Computed values

Q: What does DFT-PBEsol give for fcc indium metal?
A: The volume is 25.2 Å³/atom.
In experiments on In (I4/mmm), the volume is 26.02 Å³/atom (diffraction).

Q: What does DFT-PBEsol give for beta-silver(I) iodide (P6_3mc)?
A: The volume is 33.5 Å³/atom.
In experiments on AgI (P63mc), the volume is 34.03 Å³/atom (diffraction).

Task: estimate the PET-OMat-S (machine-learned potential) result for Hg2SeTe (R3m).
Answer: volume 33.9 Å³/atom

Q: What does DFT (LDA) give for RbCdSb (P4/nmm) (biaxial ε∥ = -1.2%, (001) plane)?
A: The volume is 31.2 Å³/atom.

Q: What does rev-vdW-DF2 give for GaB3N2P2 (P3m1)?
A: The volume is 14.1 Å³/atom.

Task: estimate the SevenNet-0 (machine-learned potential) result for In2GaAs3 (P3m1).
Answer: volume 27.7 Å³/atom

Task: estimate the PET-OMat-S (machine-learned potential) result for MnRuCo2Ge2 (P-3m1).
Answer: volume 12.7 Å³/atom

Q: What does SevenNet-0 (machine-learned potential) give for PbCdSeTe (R3m) (uniaxial [11-20] strain of -3%)?
A: The volume is 30.5 Å³/atom.

Q: What does DFT-PBE give for CdHgSSe (Pmm2) (biaxial ε∥ = +1.2%, (001) plane)?
A: The volume is 28.6 Å³/atom.

Q: What does rigid-ion Morse (force field) give for scandium orthoaluminate (ScAlO3) (R3)?
A: The volume is 10.1 Å³/atom.
In the lab, ScAlO3 (Pnma) shows a volume of 9.30 Å³/atom (diffraction).

Q: What does PET-OMAD-S (machine-learned potential) give for Nb2Mo2Se5S (Pm) (biaxial ε∥ = +0.8%, (001) plane)?
A: The volume is 18.6 Å³/atom.

Q: What does DFT-r2SCAN give for Ba2HfRuO6 (Fm-3m)?
A: The volume is 13.6 Å³/atom.